DFT results

rVV10 run on monoclinic C7H8N4Te (P21) (remark: doubtful: the cell isn't fully relaxed) finished: effective mass of electrons = 4.47 mₑ
r²SCAN+rVV10 run on rhombohedral La2MgO6Zr (R-3), under biaxial strain of +1% in the (0001) plane finished: effective mass of electrons = 2.02 mₑ
r2SCAN meta-GGA run on rhodochrosite (MnCO3) (R-3c), +1% uniaxial strain along [0001] finished: effective mass of electrons = 1.39 mₑ
r2SCAN meta-GGA run on Al7PSb6 (I-4m2) finished: effective mass of electrons = 0.27 mₑ
GGA-PBEsol run on KAgO2 (Pmmm), -1% biaxial strain in the (001) plane finished: effective mass of electrons = 0.70 mₑ
rVV10 run on hexagonal BrFeN3O3 (P63mc) (remark: doubtful) finished: effective mass of electrons = 5.53 mₑ
rVV10 run on C2H12Ga2N2 (P21/c), +0.75% shear strain between [001] and [010] finished: effective mass of electrons = 1.00 mₑ
MN15-L run on triclinic C4H4O2 (P-1) (remark: doubtful) finished: effective mass of electrons = 2.20 mₑ
r2SCAN meta-GGA run on triclinic Fe4SSb4Se3 (P1), at p = 5 GPa (remark: doubtful) finished: effective mass of electrons = 1.88 mₑ
rVV10 run on triclinic C4H6N2Te4 (P-1), at p = 1 GPa finished: effective mass of electrons = 1.28 mₑ
r2SCAN meta-GGA run on triclinic CuMnO2 (P-1) finished: effective mass of electrons = 1.01 mₑ
TASK run on triclinic C4H10Se (P1), under biaxial strain of +1% in the (010) plane (remark: doubtful) finished: effective mass of electrons = 1.50 mₑ
AM05 run on In2C3N6 (C2/m) finished: effective mass of electrons = 0.57 mₑ
r2SCAN meta-GGA run on Ag3LaGa2O6 (C2/m), +2% uniaxial strain along [100], other dimensions held finished: effective mass of electrons = 0.40 mₑ
rev-vdW-DF2 run on orthorhombic PSeSn (Pnna), -3% biaxial strain in (001), no Poisson relaxation finished: effective mass of electrons = 0.43 mₑ
GLLB-SC run on monoclinic SSe2 (C2) finished: effective mass of electrons = 0.36 mₑ
HSE06 hybrid DFT run on rhombohedral AuF6Rb (R-3m) (remark: doubtful) finished: effective mass of electrons = 3.02 mₑ
rVV10 run on C10H7Br2NO3S (P-1) (remark: doubtful) finished: effective mass of electrons = 7.79 mₑ
GGA-PBEsol run on MgBe2Zn2S5 (R3m), -1% biaxial strain in the (10-10) plane finished: effective mass of electrons = 0.43 mₑ
HSE06 hybrid DFT run on rock-salt ZnO (Fm-3m) finished: effective mass of electrons = 0.22 mₑ [experimental value: ZnO (P63mc): electron mass 0.3 m_e]
mBEEF run on monoclinic C5FeO5 (C2/c), at p = 0.5 GPa finished: effective mass of electrons = 3.61 mₑ
r2SCAN meta-GGA run on tetragonal B2S4Sr (I4/m) finished: effective mass of electrons = 0.46 mₑ
revTPSS run on orthorhombic AlBN2 (Pmm2), at p = 8 GPa finished: effective mass of electrons = 0.55 mₑ
HSE06 hybrid DFT run on tetragonal BaBi2Ca2OSr (I4mm), constrained to the BaSrCa2Sb2O lattice finished: effective mass of electrons = 0.19 mₑ